First-principles data

* bütschliite K2CaC2O6, -1% equibiaxial strain in (0001): PBE a-axis lattice constant 5.390 Å, c-axis lattice parameter 18.77 Å, mass density 2.514 g cm⁻³, mean nearest-neighbour distance 1.675 Å, shortest Ca nearest-neighbour distance 2.336 Å, largest Ca–ligand distance in the first coordination shell 2.336 Å; vs observed: unstrained K2CaC2O6 (bütschliite, R-3m): density = 2.61 g/cm³ (X-ray density); unstrained K2CaC2O6 (R-3m): a = 5.38, c = 18.12 Å (diffraction)